## CaHfAs2 in R-3m, -0.5% biaxial strain in the (0001) plane
rev-vdW-DF2 results
V/N: 22.7 Å³ per atom

## W4Ag in Fmmm, orthorhombic, +2.4% biaxial strain in the (001) plane
MACE-MPA-0 (machine-learned potential) results
V/N: 16.6 Å³ per atom

## Mn5Co3N2 in Pmm2
DFT-LDA results
remark: doubtful
V/N: 9.7 Å³ per atom

## HfWTi2O8 in Cmm2, orthorhombic
PET-OMat-S (machine-learned potential) results
lowest q = 0 optical phonon frequency ν_opt (minus sign if imaginary): -240.3 cm-1

## Pd in Fm-3m, cubic
r2SCAN meta-GGA results
mean density of states in a window of roughly ±0.2 eV centred on EF: 2.062 states/eV per atom
average electron speed at the Fermi level: 2.885 10⁵ m/s
Voigt–Reuss–Hill shear modulus: 42.02 GPa
modulus of elasticity (Hill average): 117.2 GPa
second-order elastic constant C11: 215.2 GPa
second-order elastic constant C12: 169.3 GPa
measured: shear modulus 43 GPa (polycrystal, coarse-grained, fully dense), Young's modulus 112 GPa (fcc, 298 K), C11 227.1 GPa (cubic, single crystal), C12 176 GPa (fcc, 298 K)

## Rb3TiF7 in P4/mbm, -1% uniaxial strain along [100]
PET-OMAD-S (machine-learned potential) results
strain energy: 0.089 meV atom⁻¹
uniaxial stress (tension positive): -0.165 GPa

## Cu2PbO2 in C2/c, +6.75% shear strain between [100] and [010]
DFT-LDA results
strain energy: 3.209 meV atom⁻¹
shearing stress: 1.106 GPa

## ReSSe in P6_3mc, hexagonal
PBE+D3(BJ) results
remark: without LO-TO splitting
highest-frequency Γ mode without LO–TO splitting: 362 cm-1

## Pd2Ni2GeSi3 in Pm, monoclinic
DFT (PBE) results
remark: doubtful: it includes the strain energy of another functional's geometry
heat of formation: -0.44 eV per atom

## MnFePt2Ni4 in C2/m, +0.75% uniaxial strain along [001]
DFT (PBE) results
V/N: 12.7 Å³ per atom

## Si5C3 in Cm, monoclinic
rev-vdW-DF2 results
calculated Eg: 0.00 eV

## gamma-CuI in F-43m
GFN1-xTB (tight binding) results
incompressibility: 53 GPa
measured: bulk modulus 35.5 GPa

## bcc Fe
SevenNet-l3i5 (machine-learned potential) results
incompressibility: 103 GPa
measured: bulk modulus 170 GPa (α)

## BaSrOS in P4/mmm, tetragonal
MACE-MPA-0+D3(BJ) (machine-learned potential) results
second-order elastic constant C44: 22.62 GPa
Poisson's ratio (Voigt–Reuss–Hill average): 0.254
isotropic aggregate VP: 4.603 km/s
transverse sound velocity vt of the polycrystalline aggregate: 2.644 km/s
Debye temperature from elastic constants: 300.4 K

## ordered Sc0.25Al0.75N in C2/m, monoclinic, on the lattice of GaAl3N4
DFT (PBEsol) results
average distance from each atom to its closest neighbor: 1.874 Å
mean Sc-site bond distance (CN = 3): 2.006 Å

## AuInSi in I4mm, tetragonal, on the lattice of CuInSi
rev-vdW-DF2 results
average distance from each atom to its closest neighbor: 2.770 Å
mean Au-site bond distance (CN = 4): 2.668 Å

## Ag2CdPb in Fm-3m
PET-OMat-S (machine-learned potential) results
lowest q = 0 optical phonon frequency ν_opt (minus sign if imaginary): 63.18 cm-1

## TlGaAlP3 in Imm2, orthorhombic
MACE-MPA-0 (machine-learned potential) results
incompressibility: 80 GPa

## PdCoNi6 in R-3m
DFT (PBEsol) results
mean density of states in a window of roughly ±0.2 eV centred on EF: 1.541 states/eV per atom
spin polarization P close to the Fermi level: -70.55 %
largest single-site spin moment (m_max): 1.885 μ_B

## CuInS2 in P3m1, trigonal
DFT (PBE) results
V/N: 22.0 Å³ per atom
measured: CuInS2 (I-42d): volume 21.22 Å³/atom (diffraction)

## Sb2AlAs3 in P3m1, trigonal
PET-OMat-S (machine-learned potential) results
remark: without LO-TO splitting
highest-frequency Γ mode without LO–TO splitting: 375 cm-1

## MoSSe in P-6m2, hexagonal, -0.75% biaxial strain in the (0001) plane
HSE06 hybrid DFT results
calculated Eg (direct): 1.512 eV

## Au3Cu3Sn2 in P-6m2, hexagonal, -1% biaxial strain in the (0001) plane
r2SCAN meta-GGA results
a-axis length: 6.062 Å
cell parameter along the c axis: 4.235 Å
mass per unit volume: 12.55 g/cm³
average distance from each atom to its closest neighbor: 2.734 Å
smallest first-neighbour distance of copper: 2.720 Å
longest Cu–neighbour distance in the first coordination sphere: 3.054 Å

## TiGa2AlP4 in Pm, monoclinic
r2SCAN meta-GGA results
magnetic moment: 0.12 Bohr magnetons per atom

## TiO2 in P42/nmc
DFT (PBE) results
remark: without LO-TO splitting
highest-frequency Γ mode without LO–TO splitting: 633 cm-1
measured: TiO2 (rutile, P42/mnm): highest zone-centre phonon 826 cm⁻¹ (B2g, highest Raman-active mode)

## MgZn2O3 in Imm2, orthorhombic, +1.6% biaxial strain in the (001) plane, other dimensions held
PET-OMAD-S (machine-learned potential) results
strain energy: 5.161 meV atom⁻¹
avg. in-plane stress (+ = tension): 4.230 GPa

## ordered Sr0.5Ca0.5H2 in Pmn2_1, orthorhombic, on the lattice of BaCaH4
HSE06@PBE results
calculated Eg (direct): 4.833 eV

## NiMnSb in I-4m2, tetragonal
WC results
remark: not the ground state
mean density of states in a window of roughly ±0.4 eV centred on EF: 0.559 states/eV per atom
largest single-site spin moment (m_max): 3.695 μ_B
measured: NiMnSb (F-43m): ordered moment 3.79 μB (for Mn, at 15 K, by polarised neutron scattering)

## RbAu3Se2 in P-3m1, trigonal
PBEsol+D3(BJ) results
second-order elastic constant C33: 30.89 GPa
second-order elastic constant C44: 21.37 GPa
Poisson's ratio (Voigt–Reuss–Hill average): 0.301
isotropic aggregate VP: 2.246 km/s
transverse sound velocity vt of the polycrystalline aggregate: 1.198 km/s
Debye temperature from elastic constants: 136.4 K

## AgPtCu2Al8 in C222, orthorhombic
MACE-MPA-0 (machine-learned potential) results
lowest q = 0 optical phonon frequency ν_opt (minus sign if imaginary): 56.82 cm-1

## CaAl2Si2 in P-3m1, trigonal
WC results
V/N: 20.8 Å³ per atom
measured: volume 21.11 Å³/atom (diffraction)

## NaAgIn2S4 in C2/m, monoclinic
DFT (PBEsol) results
hole effective mass (harmonic mean over directions): 0.894 m_0